According to PET-OMAD-S (machine-learned potential), Ca2Ag in Pnma (remark: without LO-TO splitting) has a top zone-centre optical mode of 166 cm^-1. At the GGA-PBEsol level, SnCs2F6 in #225 shows a min. optical phonon freq. at Γ (imag. as negative) of 42.70 cm^-1, an orientationally averaged electronic relative permittivity εr,∞ of 2.140, a zero-frequency electronic refractive index (directional average) of 1.463 and a Δn (ne − no) of 0.000. At the EAM (force field) level, Pt2NiAgTi8 in P2/m (remark: without LO-TO splitting) shows a top zone-centre optical mode of 295 cm^-1. At the r²SCAN level, half-Heusler ErNiSb in F-43m (+2% biaxial strain in the (110) plane) shows a volume of 21.1 Å³/atom. In experiments on unstrained ErNiSb (F-43m), the volume is 20.55 Å³/atom (diffraction). According to SevenNet-0 (machine-learned potential), FeCuS2 in #82 has a volume of 18.0 Å³/atom. Experiment gives FeCuS2 (I-42d) a volume of 18.22 Å³/atom (diffraction). At the r²SCAN+rVV10 level, SnPb4Se4Te in R3m shows an effective mass of electrons of 0.14 m0. According to PET-MAD-S 1.6+D3(BJ) (machine-learned potential), Sn5MgO6 in #99 (6 GPa) has a volume of 14.9 Å³/atom. According to LDA, AlSc2CuO5 in #156 has a calculated band gap of 0.17 eV.